Computed values

ZrSe3 (space group P21/m), -0.75% uniaxial strain along [100] by r²SCAN+D3(BJ) -> cell parameter a 5.385 Å, b 3.762 Å, lattice constant c 9.485 Å, density 5.719 g/cm3, average nearest-neighbor distance 2.540 Å, minimum first-shell distance around Se 2.346 Å [experimental value: ZrSe3 (P21/m): a = 5.411, b = 3.749, c = 9.44 Å (on the paper's own axes)]
Al3P2As (space group P3m1), -3.6% uniaxial strain along [0001] by r²SCAN+D3(BJ)-ATM -> frequency of the lowest Γ-point optical mode (negative values denote imaginary frequencies) 79.93 cm⁻¹, average electronic part of the relative permittivity 7.596, static refractive index n(0) averaged over directions 2.756, Δn (n_e − n_o) -0.040
Ti8C5 (space group R-3m, no. 166) by AM05 (remark: doubtful: it includes the strain energy of another functional's geometry) -> formation energy -0.8 eV atom⁻¹
Y3Al2InN6 (space group P31m, no. 157) by DFT (PBEsol) -> mean atomic volume 15 Å^3/atom
PdCo2Pt3Ni2 (space group P4mm, no. 99) by EAM (force field) -> frequency of the lowest Γ-point optical mode (negative values denote imaginary frequencies) 51.10 cm⁻¹
L10 NiFe by DFT (PBE) -> density of states N(E) averaged over approximately E_F ± 0.2 eV 0.638 states/eV per atom, average v_F 4.685 10⁵ m/s, spin polarization ratio near the Fermi energy -44.29 %, highest spin magnetic moment among all atomic sites 2.633 Bohr magnetons, E − E(P4mm) -32.91 meV atom⁻¹ [experimental value: Fe0.5Ni0.5 (alloy, Fm-3m): ordered moment 2.6 μB (for Fe, neutron diffraction and magnetometry)]
Hf2VSnSe8 (space group P-3m1, no. 164) by vdW-DF-cx -> density of states N(E) averaged over approximately E_F ± 0.4 eV 0.309 states/eV per atom, spin polarization ratio near the Fermi energy 60.36 %, highest spin magnetic moment among all atomic sites 1.370 Bohr magnetons
tetragonal perovskite barium metatitanate, -1.5% uniaxial deformation along [001] by DFT (PBE) -> energy difference ΔE with respect to the unstrained lattice 0.670 meV atom⁻¹, axial stress under uniaxial loading (tensile positive) -0.895 GPa
potassium bismuthate (space group R-3c, no. 167) by SevenNet-l3i5 (machine-learned potential) -> formation energy -1.1 eV atom⁻¹
HfNbO4 (space group P-4m2, no. 115) by DFT (PBEsol) -> formation energy -3.0 eV atom⁻¹
CdMnSeTe (space group Cm), +1.5% uniaxial strain along [100] by DFT (PBEsol) -> largest Cd–ligand distance in the first coordination shell 2.807 Å, average strain perpendicular to the loading direction -0.515 %
Ge2Si (space group P3m1, no. 156) by DFT (PBEsol) -> stiffness matrix element C33 166.5 GPa, stiffness matrix element C44 48.38 GPa
SnSe (space group P42/mmc) by DFT (PBEsol) -> mean atomic volume 29 Å^3/atom [experimental value: SnSe (Fm-3m): volume 27.27 Å³/atom (diffraction)]
PbPd2O3 (space group Cmmm, no. 65), under 4 GPa by r2SCAN meta-GGA -> cell parameter a 4.057 Å, b 12.31 Å, lattice constant c 3.381 Å, density 9.206 g/cm3, average nearest-neighbor distance 2.123 Å, minimum first-shell distance around Pb 2.641 Å
PbGeSSe (space group Pmc21) by DFT-LDA -> CBM effective mass 0.22 mₑ
CoPdF4 (space group Cmmm, no. 65) by SevenNet-l3i5 (machine-learned potential) -> frequency of the lowest Γ-point optical mode (negative values denote imaginary frequencies) 58.31 cm⁻¹
Cs2RbGe3I9 (space group P-3m1, no. 164) by DFT (PBE) -> hole effective mass (harmonic mean over directions) 0.065 mₑ, G_VRH 10.37 GPa, Hill-averaged Young's modulus 26.11 GPa, stiffness matrix element C11 31.23 GPa, stiffness matrix element C12 10.19 GPa
ZrSiGe2 (space group P3m1, no. 156) by DFT (PBEsol) -> density of states N(E) averaged over approximately E_F ± 0.2 eV 0.394 states/eV per atom, average v_F 2.029 10⁵ m/s
SiGe5N8 (space group Pm, no. 6), +1.5% uniaxial deformation along [001] by PET-OMAD-S (machine-learned potential) -> energy difference ΔE with respect to the unstrained lattice 1.801 meV atom⁻¹, axial stress under uniaxial loading (tensile positive) 3.273 GPa
Pt2Ni6GeSi7 (space group Pm) by SevenNet-0 (machine-learned potential) (remark: without LO-TO splitting) -> highest optical phonon frequency at Γ 380 cm⁻¹
InGaNAs (space group P3m1, no. 156), +2% uniaxial deformation along [0001] by DFT (PBEsol) -> mean atomic volume 19 Å^3/atom
delafossite CuAlO2 (space group R-3m) by PBE+D3(BJ) -> mean atomic volume 10 Å^3/atom [experimental value: volume 10.04 Å³/atom (diffraction)]
ZrTiSe4 (space group P-4m2, no. 115), under 4.5 GPa by DFT (PBE) (remark: doubtful) -> density of states N(E) averaged over approximately E_F ± 0.2 eV 0.121 states/eV per atom
PbCdS2 (space group Cm), -0.75% uniaxial strain along [001] by DFT (PBE) -> energy difference ΔE with respect to the unstrained lattice 0.250 meV atom⁻¹, axial stress under uniaxial loading (tensile positive) -0.423 GPa
GeHf2O6 (space group C222, no. 21), (100) in-plane biaxial strain of +1% by DFT (PBE) -> energy difference ΔE with respect to the unstrained lattice 1.052 meV atom⁻¹, mean in-plane stress (negative in compression) 0.803 GPa
BaSrRu2O6 (space group Fm-3m, no. 225), (111) in-plane biaxial strain of -1% by DFT (PBEsol) -> total magnetic moment per atom 0.3 μB per atom
rutile SnO2 (space group P42/mnm), +0.8% uniaxial strain along [001] by DFT (PBEsol) -> frequency of the lowest Γ-point optical mode (negative values denote imaginary frequencies) 105.5 cm⁻¹
Hf2SSe3 (space group P3m1), -2% biaxial strain in the (0001) plane by PBE+D3(BJ) -> (0001) out-of-plane strain 0.783 %
AgAuCo2In8 (space group P422, no. 89) by DFT (PBEsol) -> density 9.456 g/cm3, average nearest-neighbor distance 2.774 Å, cell parameter a 6.612 Å, lattice constant c 5.387 Å, average nearest-neighbor distance at the 10-coordinate Co site 2.792 Å
BaPbZr2O6 (space group Pmm2, no. 25), +0.8% uniaxial deformation along [001] by DFT (PBEsol) -> largest Zr–ligand distance in the first coordination shell 2.229 Å, average strain perpendicular to the loading direction -0.214 %
sodium metaniobate (space group R3c, no. 161) by DFT (PBEsol) -> static k value 53 [experimental value: NaNbO3 (Pbcm): static permittivity 600 (single crystal)]
HfZrSe4 (space group C2/m, no. 12), +1.5% biaxial strain in (100), no Poisson relaxation by HSE06@PBE (remark: doubtful: the step to a band edge, which was taken from another method's bands, may not hold here) -> computed band gap E_g 1.0 eV